Formula	Space group	System	Method	Volume [Å³/atom]	measured
delafossite LaCuO2	R-3m	+3% uniaxial strain along [11-20]	DFT-r2SCAN	18	unstrained LaCuO2 (R-3m): volume = 18.10 Å³/atom (diffraction)